Simulation summary

We ran r2SCAN on La<sub>3</sub>Rh<sub>2</sub>Zn<sub>4</sub> (space group C2/m) and found that its volume per atom is 22.1 Å^3/atom. We ran r2SCAN on Y3Co2Zn9 (space group Immm) and found that its volume per atom is 17.0 Å^3/atom. We ran r2SCAN on MgHfRuPt (space group F-43m) and found that its volume per atom is 16.2 Å^3/atom. We ran r2SCAN on Y<sub>5</sub>ZrAg<sub>4</sub> (space group P4/mmm) and found that its volume per atom is 24.7 Å^3/atom. When Pt<sub>4</sub>Ge<sub>2</sub>Bi<sub>3</sub> (space group C2/m) is calculated with r2SCAN, the volume per atom is 21.3 Å^3/atom. When AcRh<sub>3</sub>Sn<sub>2</sub> (space group P6/mmm) is calculated with r2SCAN, the volume per atom is 20.6 Å^3/atom. When Pd<sub>2</sub>PtAu<sub>6</sub> (space group C2/m) is calculated with r2SCAN, the volume per atom is 16.8 Å^3/atom. When defect chalcopyrite ZnIn<sub>2</sub>Se<sub>4</sub> is calculated with r2SCAN+rVV10, the volume per atom is 26.8 Å^3/atom. In the lab, it shows a volume of 26.60 Å³/atom (diffraction). We ran r2SCAN on Na<sub>4</sub>Pu<sub>3</sub>HfS<sub>8</sub> (space group R-3m) and found that its volume per atom is 22.9 Å^3/atom. When SrCa<sub>8</sub>Ag<sub>6</sub> (space group R-3) is calculated with r2SCAN, the volume per atom is 30.4 Å^3/atom. We ran r2SCAN on Cu<sub>6</sub>IrO<sub>8</sub>Cl (space group Fm-3m) and found that its volume per atom is 11.6 Å^3/atom. When Pd<sub>3</sub>Cu (space group Imm2) is calculated with r2SCAN, the volume per atom is 14.2 Å^3/atom.